Within vdW-DF-cx, rhombohedral CoNiSi$_{4}$ (R$\bar{3}$m) (+2% biaxial strain in the (0001) plane) is found to have a calculated band gap of 0.00 eV.
Within r²SCAN+D3(BJ), 3C-SiC is found to have a calculated band gap of 1.72 eV. As measured, it has a band gap of 2.3 eV.
Within HSE06, a free-standing 2D crystal of WS$_{2}$ (+1% uniaxial strain along a shortest lattice vector) is found to have a calculated band gap of 2.23 eV.
orthorhombic Mg$_{3}$Se$_{2}$S (Cmc2$_{1}$) (+0.5% biaxial strain in the (010) plane) was studied in PBEsol, where its calculated band gap equals 2.73 eV.
Within LDA, monoclinic La$_{2}$BiAlO$_{6}$ (C2/m) is found to have a calculated band gap of 2.31 eV.
SnSiO4 (Pmn21) (-1.2% biaxial strain in the (001) plane) was studied in PBE+D3, where its calculated band gap equals 1.70 eV.
Within PBE0@PBE, orthorhombic SrCaZr$_{2}$O$_{6}$ (Imm2) (at 10 GPa) is found to have a calculated band gap of 6.50 eV.
Within optB88-vdW, monoclinic Fe$_{2}$GaAs (P2$_{1}$) (+2% biaxial strain in the (001) plane, other dimensions held) (remark: doubtful: so small a gap may close between the k-points) is found to have a calculated band gap of 0.02 eV.
Chevrel-phase BaMo$_{6}$S$_{8}$ was studied in BLYP, where its calculated band gap equals 0.00 eV.
Within PBE, orthorhombic TaNBr (Cmmm) (at 8 GPa) is found to have a calculated band gap of 0.00 eV.
GeSi5N8 (Pm) (+2% biaxial strain in the (001) plane, other dimensions held) was studied in HSE06@PBE, where its calculated band gap equals 5.22 eV.
Within HSE06, rhombohedral Pb$_{2}$SSe (R$\bar{3}$m) (+1.5% biaxial strain in the (0001) plane) is found to have a calculated band gap of 0.55 eV. As measured, unstrained PbS0.5Se0.5 (alloy, Fm-3m) has a band gap of 0.33 eV (300 K).
wurtzite CdS was studied in GW (G₀W₀@PBE), where its calculated band gap equals 2.02 eV. When it is measured, the band gap is 2.42 eV (hexagonal).
NbV3O8 (Pmmm) was studied in PBE, where its calculated band gap equals 0.00 eV.
Within PBE+SOC, Ga2AsBr (R3m) (+0.5% biaxial strain in the (0001) plane) is found to have a calculated band gap of 1.11 eV.
tetragonal HfZrSi$_{2}$O$_{8}$ (I$\bar{4}$m2) (at 3 GPa) was studied in PBEsol, where its calculated band gap equals 4.84 eV.
ferroelectric orthorhombic HfO$_{2}$ (+1% uniaxial strain along [100]) was studied in HSE06@PBE, where its calculated band gap equals 6.30 eV. In the lab, unstrained HfO2 (phase not stated) shows a band gap of 6.0 eV.
Within GW (G₀W₀@PBE), fluorite CaF$_{2}$ is found to have a calculated band gap of 10.37 eV. Measurements on it find a band gap of 12.0 eV (approximate value).
Within optB88-vdW, rhombohedral MoReS$_{4}$ (R3m) (at 6 GPa) is found to have a calculated band gap of 0.00 eV.
Within PBEsol, a free-standing 2D crystal of GeSb$_{2}$SeTe$_{3}$ (+1% uniaxial strain along a shortest lattice vector, other dimensions held) (remark: doubtful: the gap is so narrow that the bands may be crossed or inverted) is found to have a calculated band gap of 0.12 eV.
Within PBE+U, cubic perovskite BaTiO$_{3}$ is found to have a calculated band gap of 1.97 eV. As measured, it has a band gap of 3.41 eV (thermal gap from high-temperature equilibrium conductivity (above 600 C), conductivity minimum vs PO2).
Within r2SCAN, trigonal CsAu$_{3}$O$_{2}$ (P$\bar{3}$m1) is found to have a calculated band gap of 2.20 eV.
Within PBEsol, orthorhombic MgZnO$_{2}$ (Pmn2$_{1}$) is found to have a calculated band gap of 1.77 eV. In the lab, Mg0.5Zn0.5O (alloy) shows a band gap of 4.5 eV (film, metastable solid solution).
tetragonal In$_{2}$GaAlSb$_{4}$ (P$\bar{4}$m2) (-1.2% biaxial strain in the (001) plane) was studied in mBJ, where its calculated band gap equals 0.82 eV.
tetragonal LuSr$_{2}$VO$_{6}$ (P4/mmm) was studied in TPSS, where its calculated band gap equals 0.00 eV.
Within HSE06+D3(BJ), monoclinic Cd$_{5}$Zn$_{3}$S$_{4}$Se$_{4}$ (Cm) is found to have a calculated band gap of 1.80 eV.
monoclinic Zn$_{6}$S$_{5}$Te (Cm) was studied in PBE, where its calculated band gap equals 0.75 eV.
GaBN2 (R3m) (at 20 GPa) was studied in GW (G₀W₀@PBE), where its calculated band gap equals 4.03 eV.
Within GW (G₀W₀@LDA), galena (PbS) (Fm$\bar{3}$m) is found to have a calculated band gap of 0.84 eV. Measurements on PbS (Fm-3m) find a band gap of 0.46 eV (powder, diffuse reflectance).
Cu2InAlO4 (P2/m) was studied in GW (G₀W₀@PBEsol), where its calculated band gap equals 2.25 eV.
MgO (+2% biaxial strain in the (001) plane) was studied in HSE06@PBE, where its calculated band gap equals 6.19 eV. Experiment gives unstrained MgO (rock salt, Fm-3m) a band gap of 7.83 eV.
Within r2SCAN, a free-standing 2D crystal of NbSeTe (-2% biaxial strain in its plane) is found to have a calculated band gap of 0.00 eV.